{"formula": "CuGeF4", "sg": "C2/c", "xc": "PBEsol+U", "calculated band gap E_g [eV]": 1.06}
{"formula": "triclinic CaZrSiGeO7", "sg": "P1, No. 1", "case": "under biaxial strain of -0.8% in the (001) plane", "xc": "PET-OMat-S (machine-learned potential)", "cell volume per atom [Å³ per atom]": 13.2}
{"formula": "D022-TiNi3", "xc": "PET-OMat-S (machine-learned potential)", "remark": "without LO-TO splitting", "maximum zone-center phonon frequency (no LO-TO splitting) [1/cm]": 252}
{"formula": "tetragonal intermetallic TiCuAl2", "sg": "P4/mmm, No. 123", "xc": "PBEsol", "enthalpy of formation [eV atom⁻¹]": -0.34}
{"formula": "RbLiHgSe2", "sg": "I-4m2", "xc": "LDA", "bulk modulus [GPa]": 36}
{"formula": "trigonal Zn5HgSe3Te3", "sg": "P3m1, No. 156", "case": "at p = 0.5 GPa", "xc": "r2SCAN", "median of the optical transition energies [eV]": 4.902}
{"formula": "cubic Ba2BiTaO6", "case": "at p = 2.5 GPa", "xc": "HSE06", "calculated band gap E_g [eV]": 3.65, "experiment": "Ba2BiTaO6 (R-3): band gap 3.2 eV (film, 40 nm, optical absorption)"}
{"formula": "anticotunnite lithium oxide", "case": "-0.75% uniaxial strain parallel to [001]", "xc": "HSE06", "calculated smallest valence-to-conduction band gap at the same k-point [eV]": 7.610, "elastic strain energy [meV per atom]": 0.300, "uniaxial stress (+ tensile, − compressive) [GPa]": -1.084}